Computed values

CuF$_{2}$ (space group No. 61) | a learned potential, at 300 K with vibrations, on a structure that the potential relaxed and DFT didn't | vibrationally corrected equilibrium volume at 300 K (machine learning interatomic potential): 10.98 Å³/atom; vs experiment: CuF2 (P21/c): volume 11.57 Å³/atom (diffraction)
Cu$_{3}$P$_{2}$Zn (space group No. 224) | a learned potential, at 300 K with vibrations, on a structure that the potential relaxed and DFT didn't | vibrationally corrected equilibrium volume at 300 K (machine learning interatomic potential): 14.51 Å³/atom
Cu$_{3}$InMg$_{4}$Pd$_{2}$ (space group No. 123) | a learned potential, at 300 K with vibrations, on a structure that the potential relaxed and DFT didn't | vibrationally corrected equilibrium volume at 300 K (machine learning interatomic potential): 15.94 Å³/atom
Ca4MgRh6Sb6 (space group Im-3m) | a learned potential, at 300 K with vibrations, on a structure that the potential relaxed and DFT didn't | vibrationally corrected equilibrium volume at 300 K (machine learning interatomic potential): 20.61 Å³/atom
Al$_{7}$Pd$_{3}$ (space group No. 229) | a learned potential, at 300 K with vibrations, on a structure that the potential relaxed and DFT didn't | vibrationally corrected equilibrium volume at 300 K (machine learning interatomic potential): 16.59 Å³/atom
Ti5Si3C (space group P63/mcm) | a learned potential, at 300 K with vibrations, on a structure that the potential relaxed and DFT didn't | vibrationally corrected equilibrium volume at 300 K (machine learning interatomic potential): 13.83 Å³/atom
In$_{3}$NaPdTl (space group No. 51) | a learned potential, at 300 K with vibrations, on a structure that the potential relaxed and DFT didn't | vibrationally corrected equilibrium volume at 300 K (machine learning interatomic potential): 23.45 Å³/atom
Tm3Zn11 (space group Immm) | a learned potential, at 300 K with vibrations, on a structure that the potential relaxed and DFT didn't | vibrationally corrected equilibrium volume at 300 K (machine learning interatomic potential): 17.62 Å³/atom